First-principles data

When tetragonal lead tungstate is calculated with r2SCAN+D4, the mean atomic volume is 15 A^3/atom. Experiment gives PbWO4 (I41/a) a volume of 14.81 Å³/atom (290 K, diffraction).